DFT results

[r2SCAN] alpha-Ta5Si3 (space group I4/mcm): E_form = -0.7 eV/atom [lab value: formation enthalpy -334.7 kJ/mol (tetragonal, 298 K)]
[r2SCAN] CoP (space group Pnma, No. 62): bulk modulus K = 206 GPa
[PBE+D3] mullite-type BiMn2O5 (remark: of the electrons alone, at long wavelengths): refractive index n = 3.19, birefringence Δn = 0.150
[PBEsol] NdPt2 (space group Fd-3m, No. 227): lattice parameter along the a axis = 7.697 Å [lab value: a = 7.694 Å (C15 Cu2Mg type)]
[BEEF-vdW, with its ensemble's spread] epsilon-Cu3Sn (space group Cmcm): E_form = 0.0 eV/atom [lab value: Cu3Sn (ε): formation enthalpy -31 kJ/mol (298 K)]
[HSE06] ZnCr2O4 (space group Fd-3m, No. 227), structure optimized with r2SCAN+U (remark: on the structure from r²SCAN+U): high-frequency dielectric constant = 4.38
[BEEF-vdW] La4Cu6MnS10 (space group P-1, No. 2): magnetic moment per atom = 0.2 μ_B/atom
[PBE+D3] rocksalt PbTe (space group Fm-3m, No. 225) (remark: of the electrons alone, at long wavelengths): refractive index n = 5.32, birefringence Δn = 0.000 [lab value: refractive index 5.8]
[r2SCANh] Zr2SnC MAX phase: G (polycrystalline average) = 87.3 GPa, effective isotropic Young modulus Y = 216 GPa, ν (polycrystalline) = 0.239, c11 = 242 GPa, c12 = 70.5 GPa, c13 = 93.9 GPa [lab value: Young's modulus 178 GPa (211 MAX phase)]
[LDA] half-Heusler HfCoSb: c33 = 317 GPa, c44 = 82.6 GPa, c66 = 82.6 GPa
[r2SCAN+D3] BaGa2Ge2O8 (space group P2_1/c, No. 14): static dielectric constant ε_0 = 7 [lab value: static permittivity 7 (P21/a, ceramic, at ~13 GHz, 98% dense)]
[PBE] CsGeI3 (space group R3m): E_form = -0.8 eV/atom
[HSE06] CaMgSi2O6 diopside: theoretical direct gap E_g^dir = 6.97 eV
[BLYP] green phase BaY2CuO5: high-frequency dielectric constant = 6.04
[revPBE] orthorhombic Sb2Se3 (space group Pnma) (remark: it relaxed far from the starting structure; the highest of several in any direction): ω_LO(q → 0) = 228 cm-1
[LDA] rocksalt ThN: E_form = -1.9 eV/atom [lab value: formation enthalpy -391.2 kJ/mol (298 K)]
[HSE06+D3] BaZnOS (space group Cmcm, No. 63): E_form = -2.0 eV/atom
[HSEsol] zincblende ZnS (space group F-43m, No. 216): highest phonon frequency as q → 0 including the nonanalytic term = 353 cm-1, ω_LO(q → 0) = 353 cm-1 [lab value: zone-centre LO phonon 352 cm⁻¹ (cubic, 300 K)]
[LDA] orthorhombic OsB2 (space group Pmmn): c33 = 832 GPa, c44 = 214 GPa, c66 = 206 GPa
[BLYP] UB4 (space group P4/mbm, No. 127) (remark: in its own antiferromagnetic order): magnetic moment per atom = 0.0 μ_B/atom
[HSEsol] BaEu2ZnO5 (space group Pnma): lattice parameter along the a axis = 12.387 Å, lattice parameter b = 5.717 Å, c-axis length = 7.114 Å [lab value: a = 12.536, b = 5.791, c = 7.179 Å (powder X-ray Rietveld refinement, on the paper's own axes)]
[HSEsol] YGa (space group Cmcm, No. 63): E_form = -0.8 eV/atom [lab value: formation enthalpy -140 kJ/mol (powder, high-temperature direct synthesis calorimetry)]
[SCAN] gray As (space group R-3m): c33 = 20.8 GPa, c44 = 35.8 GPa, c66 = 46.8 GPa [lab value: C33 59.1 GPa (α-As), C44 22.6 GPa (α-As), C66 50 GPa (single crystal, ultrasonic pulse echo)]
[BLYP] fluorite UO2: magnetic moment per atom = 0.7 μ_B/atom